[DFT-PBE] CuCr2Se4 (Fd-3m), +1.6% uniaxial strain along [001], other dimensions held: electronic density of states near the Fermi level (within about 0.4 eV) = 0.335 states/eV per atom, near-E_F spin polarization = 61.91 %, highest spin moment of any atom = 3.000 μ_B [measured: CuCr2Se4 (Fd-3m): ordered moment = 2.64 μB (for Cr, by polarised neutron diffraction, on a single crystal)]
[GFN1-xTB (tight binding)] Ge7C (P3m1): electronic density of states near the Fermi level (within about 0.4 eV) = 0.155 states/eV per atom
[rSCAN] orthorhombic Zr3Ta3Mo2Si4 (Amm2, No. 38): electronic density of states near the Fermi level (within about 0.4 eV) = 0.611 states/eV per atom
[PBE+D3(BJ)] TaW3S8 (Cm), -2% biaxial strain in the (100) plane (remark: doubtful): electronic density of states near the Fermi level (within about 0.4 eV) = 0.242 states/eV per atom
[DFT-PBEsol] Au4Al5Sn3 (P-42m): electronic density of states near the Fermi level (within about 0.4 eV) = 0.313 states/eV per atom
[PBE+D3(BJ)] hexagonal TaWMo2Se8 (P-6m2, No. 187), -1% (11-20) biaxial strain: electronic density of states near the Fermi level (within about 0.4 eV) = 0.204 states/eV per atom, total energy per atom referenced to zero strain = 1.786 meV per atom, average in-plane stress (tensile positive) = -1.325 GPa
[DFT-PBE] cubic Mo2C (molybdenum hemicarbide) (Fd-3m, No. 227), keeping the Ti2C lattice: electronic density of states near the Fermi level (within about 0.4 eV) = 0.593 states/eV per atom
[DFT-r2SCAN] orthorhombic PdAu2In3 (Cmmm, No. 65), -1% (100) biaxial strain (remark: doubtful): electronic density of states near the Fermi level (within about 0.4 eV) = 0.351 states/eV per atom, total energy per atom referenced to zero strain = 1.397 meV per atom
[DFT-r2SCAN] orthorhombic Cu12Sn3Sb (Pmm2, No. 25), +0.75% (001) biaxial strain: electronic density of states near the Fermi level (within about 0.4 eV) = 0.231 states/eV per atom, average in-plane stress (tensile positive) = 0.765 GPa
[DFT-PBEsol] trigonal TaNbVN3 (P3m1, No. 156), pressurized to 8 GPa: electronic density of states near the Fermi level (within about 0.4 eV) = 0.296 states/eV per atom
[SCAN] trigonal Hf3W3Al2C4 (P3m1, No. 156): electronic density of states near the Fermi level (within about 0.4 eV) = 0.379 states/eV per atom
[DFT-r2SCAN] monoclinic NbMoO4 (C2/m, No. 12), +1.2% (010) biaxial strain: electronic density of states near the Fermi level (within about 0.4 eV) = 0.302 states/eV per atom, total energy per atom referenced to zero strain = 3.591 meV per atom, average in-plane stress (tensile positive) = 3.957 GPa
[DFT-PBE] orthorhombic CrTeO6 (Pmn2_1, No. 31): electronic density of states near the Fermi level (within about 0.4 eV) = 0.329 states/eV per atom
[DFT (LDA)] rhombohedral Y3Pd4 (R-3, No. 148), pressurized to 2 GPa: electronic density of states near the Fermi level (within about 0.4 eV) = 0.494 states/eV per atom
[vdW-DF-cx] MnFeCo (I4mm): electronic density of states near the Fermi level (within about 0.4 eV) = 1.448 states/eV per atom, highest spin moment of any atom = 1.703 μ_B
[PBE+D4] Sb7GaAs8 (Pm), on the lattice of In7GaAs8: electronic density of states near the Fermi level (within about 0.4 eV) = 0.372 states/eV per atom
[MS2] trigonal TiWN2 (P3m1, No. 156): electronic density of states near the Fermi level (within about 0.4 eV) = 0.336 states/eV per atom
[PBE+D3(BJ)] Janus PtSSe, 100% unlike-species pairs, P3m1 ordering: electronic density of states near the Fermi level (within about 0.4 eV) = 0.185 states/eV per atom, energy per atom referenced to the P3m1-ordered phase with 60% unlike pairs = -4.514 meV per atom
[DFT-r2SCAN] trigonal Fe4Ta2O9 (P-3c1, No. 165), +1.5% (0001) biaxial strain: electronic density of states near the Fermi level (within about 0.4 eV) = 0.405 states/eV per atom, near-E_F spin polarization = -100 %, highest spin moment of any atom = 3.686 μ_B
[DFT-r2SCAN] tetragonal HfZr2NbO8 (P-4m2, No. 115), pressurized to 4 GPa (remark: doubtful): electronic density of states near the Fermi level (within about 0.4 eV) = 0.248 states/eV per atom
[DFT-r2SCAN] HfCo6Ge6 (P6/mmm): electronic density of states near the Fermi level (within about 0.4 eV) = 0.562 states/eV per atom
[DFT-PBE] monoclinic ordered Zr0.5Ti0.5GeSi (P2, No. 3): electronic density of states near the Fermi level (within about 0.4 eV) = 0.377 states/eV per atom
[DFT-PBEsol] monoclinic TiIr3O8 (P2/m, No. 10), +3% uniaxial strain parallel to [001]: electronic density of states near the Fermi level (within about 0.4 eV) = 0.399 states/eV per atom
[DFT-PBEsol] trigonal Zr2CN (P3m1, No. 156): electronic density of states near the Fermi level (within about 0.4 eV) = 0.252 states/eV per atom
[DFT-PBE] tetragonal TiNi4As2 (P4_2/mnm, No. 136), -1.5% uniaxial strain parallel to [110]: electronic density of states near the Fermi level (within about 0.4 eV) = 0.854 states/eV per atom, total energy per atom referenced to zero strain = 1.303 meV per atom, uniaxial stress σ (positive in tension) = -2.412 GPa
[MS2] trigonal ordered WReS0.5Se3.5 (P3m1, No. 156): electronic density of states near the Fermi level (within about 0.4 eV) = 0.526 states/eV per atom
[DFT (LDA)] hexagonal TaMo3Te8 (P-6m2, No. 187) (remark: doubtful): electronic density of states near the Fermi level (within about 0.4 eV) = 0.271 states/eV per atom
[DFT-PBE] orthorhombic NbW2MoSi8 (Cmmm, No. 65), +3% biaxial (100) strain at constant perpendicular cell length (remark: doubtful: the average over energy may be far from the value at the Fermi level itself, and can even change the other way): electronic density of states near the Fermi level (within about 0.4 eV) = 0.251 states/eV per atom
[DFT-r2SCAN] monoclinic Hf3Si5C4Ge4 (Pm, No. 6): electronic density of states near the Fermi level (within about 0.4 eV) = 0.286 states/eV per atom
[DFT-r2SCAN] Y3In2BN6 (P4mm) (remark: doubtful): electronic density of states near the Fermi level (within about 0.4 eV) = 0.118 states/eV per atom
[DFT (LDA)] monoclinic Ca3ZnCu2O6 (P2/m, No. 10): electronic density of states near the Fermi level (within about 0.4 eV) = 0.138 states/eV per atom
[DFT-PBEsol] monoclinic Li2TaO2 (C2/m, No. 12), keeping the Li2VO2 lattice: electronic density of states near the Fermi level (within about 0.4 eV) = 0.210 states/eV per atom